PBE gives NaMn3O6 [P1] a cell volume per atom of 11.3 Å3/atom.
r2SCAN gives CaN [C2/m] a cell volume per atom of 17.6 Å3/atom.
r2SCAN predicts that NiIr3Si2 [P-3m1] has a cell volume per atom of 12.8 Å3/atom.
r2SCAN predicts that CuNi2Pd3Te4 [Cm] (no spin) has a cell volume per atom of 18.6 Å3/atom.
r²SCAN+U gives Mn5O6 [C2] a cell volume per atom of 11.4 Å3/atom.
r²SCAN+rVV10 predicts that Fr3AlCl6 [P2_1/c] has a cell volume per atom of 34.3 Å3/atom.
LDA predicts that Ba2Hg2O3I2 [C2/m] has a cell volume per atom of 24.6 Å3/atom.
PBE gives TiTa2Os5B2 [P4/mbm] a cell volume per atom of 13.4 Å3/atom.
r2SCAN gives ScNiB2 [Pnma] (no spin) a cell volume per atom of 10.3 Å3/atom.
PBE predicts that NiGeP2 [P-1] has a cell volume per atom of 16.0 Å3/atom.
HSE06 predicts that Li4BeN2 [R-3m] has a cell volume per atom of 9.2 Å3/atom.
Measurements on LiLaTiO4 (P4/nmm) find a volume of 12.28 Å³/atom (diffraction). r2SCAN predicts that LiLaTiO4 [Ama2] has a cell volume per atom of 13.2 Å3/atom.
PBEsol predicts that CsBaNb2S6 [Cm] has a cell volume per atom of 24.1 Å3/atom.
When Zr3GeO8 (I-42m) is measured, the volume is 10.91 Å³/atom (diffraction). PBE predicts that Zr3GeO8 [I-42m] has a cell volume per atom of 11.2 Å3/atom.
PBE gives Ag2NiCl4 [Cmmm] a cell volume per atom of 23.7 Å3/atom.
HSEsol gives Si2P2S [Cc] a cell volume per atom of 19.4 Å3/atom.
r2SCAN gives BaMnRuH6 [Cc] a cell volume per atom of 11.4 Å3/atom.
HSE06 predicts that SrTaO2N [Ima2] has a cell volume per atom of 13.0 Å3/atom.
As measured, Ag3SbS3 (R3c) has a volume of 21.91 Å³/atom (diffraction). HSE06 predicts that pyrargyrite (Ag3SbS3) [R3c] has a cell volume per atom of 23.7 Å3/atom.
PBE gives MgNiAl2 [Fm-3m] a cell volume per atom of 14.7 Å3/atom.
r2SCAN predicts that Lu4IrAu3 [Im-3m] has a cell volume per atom of 20.7 Å3/atom.
As measured, Ba2N (R-3m) has a volume of 35.03 Å³/atom (293 K, diffraction). r²SCAN+rVV10 predicts that Ba2N [P-3m1] has a cell volume per atom of 34.6 Å3/atom.
HSE06 predicts that Cu3(NH3)4Br4 [I4/m] has a cell volume per atom of 13.8 Å3/atom.
r2SCAN gives NaAgCuF6 [C2/c] a cell volume per atom of 12.6 Å3/atom.